[r²SCAN] GaSe₂Y₃ (Immm): unit-cell edge length a = 4.014 Å, b-axis lattice constant = 5.820 Å, lattice constant c = 12.66 Å, crystal density = 5.552 g cm⁻³, avg. NN distance rNN = 2.897 Å, shortest Se–neighbor distance in the first coordination shell = 2.911 Å
[r²SCAN] Ge₂Si₇Sn₅ (R3m): unit-cell edge length a = 4.160 Å, lattice constant c = 71.35 Å, crystal density = 4.358 g cm⁻³, avg. NN distance rNN = 2.477 Å, shortest Si–neighbor distance in the first coordination shell = 2.344 Å, first-shell Si bond distance (max.) = 2.597 Å
[r²SCAN] AlMo₄N₂Ru (P6̄m2): unit-cell edge length a = 2.825 Å, lattice constant c = 14.59 Å, crystal density = 8.886 g cm⁻³, avg. NN distance rNN = 2.308 Å, shortest N–neighbor distance in the first coordination shell = 2.144 Å, first-shell N bond distance (max.) = 2.187 Å
[HSE06+D3] C₉H₉NO₂ (P1̄): unit-cell edge length a = 7.354 Å, b-axis lattice constant = 8.064 Å, lattice constant c = 8.227 Å, crystal density = 1.438 g cm⁻³, avg. NN distance rNN = 1.132 Å, shortest N–neighbor distance in the first coordination shell = 1.011 Å
[HSE] As₂KMg₄P (P4/mmm), at 4 GPa: unit-cell edge length a = 4.277 Å, lattice constant c = 9.716 Å, crystal density = 2.963 g cm⁻³, avg. NN distance rNN = 2.695 Å, shortest Mg–neighbor distance in the first coordination shell = 2.556 Å, first-shell Mg bond distance (max.) = 2.668 Å
[GGA-PBEsol] PtTe₅ (Cmmm): unit-cell edge length a = 4.013 Å, b-axis lattice constant = 14.41 Å, lattice constant c = 5.945 Å, crystal density = 8.048 g cm⁻³, avg. NN distance rNN = 2.835 Å
[r2SCAN+D3(BJ)] C₆H₁₁NO₂ (P1̄), +0.5% uniaxial deformation along [010]: unit-cell edge length a = 5.049 Å, b-axis lattice constant = 6.370 Å, lattice constant c = 10.79 Å, crystal density = 1.414 g cm⁻³, avg. NN distance rNN = 1.106 Å, shortest O–neighbor distance in the first coordination shell = 1.256 Å; vs experiment: C6H11NO2 (P-1): a = 5.123, b = 6.374, c = 10.931 Å (293 K, X-ray diffraction, on the paper's own axes)
[r²SCAN] FeNbTi₃ (C2/m), at 2 GPa: unit-cell edge length a = 15.66 Å, b-axis lattice constant = 2.984 Å, lattice constant c = 6.722 Å, crystal density = 6.338 g cm⁻³, avg. NN distance rNN = 2.587 Å, shortest Fe–neighbor distance in the first coordination shell = 2.513 Å
[r²SCAN] ordered In₀.₈Al₀.₂P₀.₈Sb₀.₂ (Imm2): unit-cell edge length a = 4.202 Å, b-axis lattice constant = 4.203 Å, lattice constant c = 29.69 Å, crystal density = 4.636 g cm⁻³, avg. NN distance rNN = 2.543 Å, shortest Al–neighbor distance in the first coordination shell = 2.427 Å
[GGA-PBEsol] Fe₅Pt₃ (I4̄m2): unit-cell edge length a = 3.712 Å, lattice constant c = 15.03 Å, crystal density = 13.86 g cm⁻³, avg. NN distance rNN = 2.593 Å, shortest Pt–neighbor distance in the first coordination shell = 2.583 Å, first-shell Pt bond distance (max.) = 2.687 Å
[r2SCAN+D3(BJ)] Hf₂NbS₁₀Zr₂ (P3m1), +0.5% biaxial strain parallel to (0001): unit-cell edge length a = 3.611 Å, lattice constant c = 29.18 Å, crystal density = 4.804 g cm⁻³, avg. NN distance rNN = 2.537 Å, shortest Zr–neighbor distance in the first coordination shell = 2.550 Å, first-shell Zr bond distance (max.) = 2.550 Å
[r²SCAN] Cu₄Zn₅ (I4/mmm): unit-cell edge length a = 8.147 Å, lattice constant c = 3.440 Å, crystal density = 8.452 g cm⁻³, avg. NN distance rNN = 2.556 Å, shortest Zn–neighbor distance in the first coordination shell = 2.552 Å, first-shell Zn bond distance (max.) = 2.814 Å